Formula & Symmetry & Case & Functional & Result & observed \\
\hline
La1 O4 Pa1 & #141 & - & DFT (r2SCAN) & theoretical density 8.56 g/cc; energy relative to the most stable decomposition products 36 meV/atom; cohesive energy E$_{c}$ 7.56 eV atom⁻¹ & - \\
1 µm layer of doped (1 × 10¹⁵/cm³) GaP & - & - & DFT-PBEsol & formation energy relative to the binaries 0.0 meV/atom & - \\
SmCoGe2 & Cmcm & (131) surface & RPBE & E$_{ads}$(H) from RPBE -0.25 eV; E$_{ads}$(N) from RPBE -0.02 eV; RPBE adsorption energy difference E$_{ads}$(H) − E$_{ads}$(N) -0.23 eV & - \\
CsLaTe2 & R-3m & - & hybrid DFT (HSE06) & calculated minimum direct band gap 2.73 eV & - \\
Li2 Sn1 Te3 & #12 & - & hybrid DFT (HSE06) & calculated minimum direct band gap 0.43 eV & - \\
C15 ZrCo$_{2}$ & #227 & - & DFT (r2SCAN) & heat of formation -0.2 eV atom⁻¹ & formation enthalpy -107 kJ/mol (298 K, direct synthesis calorimetry) \\
P3 Pr1 Zn3 & #194 & - & DFT (r2SCAN) & volume 20 A^3/atom & volume 20.11 Å³/atom (diffraction) \\
O3 W1 & #122 & - & hybrid DFT (HSE06) & calculated minimum direct band gap 4.61 eV & O3 W1 (P21/c): smallest direct gap 3.5 eV (direct optical gap, photoelectrochemical) \\
WSe$_{2}$–WS$_{2}$ alloy (40% WS$_{2}$) doped with Ta to 10^20.65 cm⁻³ and grown at 1100 °C at anion share 0.6 & - & - & VASP (PBEsol with hybrid band edges) & log10 of the p-type carrier density in 1/cm³ 20.65; log₁₀ of the solute saturation concentration in cm⁻³ 20.75; supersaturation of the dopant -0.0647 eV & - \\
Ba1 Os1 P2 Re1 & #129 & - & DFT-PBE & heat of formation -0.6 eV atom⁻¹ & - \\
Pt1 Rh1 Th1 & #139 & - & DFT (r2SCAN) & volume 20 A^3/atom & - \\
Cl6 K2 Te1 & #14 & - & r2SCAN+rVV10 & heat of formation -1.5 eV atom⁻¹ & - \\
HfO2: the (−111) surface of monoclinic HfO2 with 3 O and 2 H added, structure f732fa & - & - & our DFT code (PBEsol) & E − E$_{start}$ -1.58 eV & - \\
Au1 Br4 Cs1 O12 & #5 & - & DFT (r2SCAN) & heat of formation 0.0 eV atom⁻¹ & - \\
B6 Cs2 O12 Pb1(0001) slab & #148 & - & r2SCAN+rVV10 & valence band maximum below the vacuum level 5.7 eV & - \\
GaN: GaN with 1 C, 1 Ga and 1 O added, and 2 N removed, in charge state +1, structure 3b8e4f & - & - & our DFT code (PBEsol) & E − E$_{start}$ 0.12 eV & - \\
B2 RuSi & - & - & DFT-PBEsol & magnetic moment per atom 0.0 μB per atom & - \\
Cs2GeF6 & Fm-3m & - & DFT (r2SCAN) & magnetic moment per atom 0.0 μB per atom & - \\
Ca1 Hg1 O2 & #166 & - & PBE0 & magnetic moment per atom 0.0 μB per atom & - \\
B2 Cs1 Ir2 & #139 & - & r2SCAN+rVV10 & theoretical density 8.82 g/cc; energy relative to the most stable decomposition products -72 meV/atom; cohesive energy E$_{c}$ 5.97 eV atom⁻¹; density of states at the Fermi energy 0.27 per eV per atom & - \\
Pt/Rh(111) overlayer system at 170 °C with +1.5% applied strain & - & - & VASP (RPBE) & normalized first moment of the d-projected DOS -2.29 eV; energy of the most favorable exchange with the second layer 0.29 eV; adsorption energy of CO -1.09 eV; stretching frequency ν(M–CO) at the on-top site 471 cm^-1; stretching frequency ν(C–O) for top-site CO 2079 cm^-1 & - \\
Nb1 Pt1 S2 & #187 & - & DFT-PBE & volume 18 A^3/atom & - \\
O1 S26 Yb1 Zn26 & #1 & - & DFT (r2SCAN) & volume 20 A^3/atom & - \\
Np1 O4 Y1 & #166 & - & DFT (r2SCAN) & theoretical density 8.49 g/cc; energy relative to the most stable decomposition products -34 meV/atom; cohesive energy E$_{c}$ 6.95 eV atom⁻¹ & - \\
BaThS3 & Pnma & - & r2SCAN+rVV10 & heat of formation -2.4 eV atom⁻¹ & - \\
Al1 Ga1 O3 & #33 & - & DFT (r2SCAN) & hydrogenic donor binding energy 35.87 meV; a$_{B}$* of a hydrogen-like donor 15.2 Å; static permittivity ε$_{s}$ in the screened Coulomb potential of a point charge 13.1 & - \\
B3 Ir2 Ru2 & #160 & - & DFT (r2SCAN) & heat of formation -0.3 eV atom⁻¹ & - \\
As1 Cu1 K6 O2 & #65 & - & r2SCAN+rVV10 & heat of formation -0.9 eV atom⁻¹ & - \\
BaRu2Sb2 & I4/mmm & no spin & DFT (r2SCAN) & volume 25 A^3/atom & - \\
monoclinic NiCo$_{2}$Se$_{4}$ & - & - & DFT (r2SCAN) & volume 17 A^3/atom & - \\
CaSiO$_{3}$ perovskite & #140 & - & DFT (r2SCAN) & heat of formation -3.1 eV atom⁻¹ & CaSiO3 (wollastonite, P-1): formation enthalpy -1630 kJ/mol (298 K, derived from reaction equilibria, phase equilibrium experiments) \\
MgNi2Ga & Fm-3m & - & DFT (r2SCAN) & volume 13 A^3/atom & - \\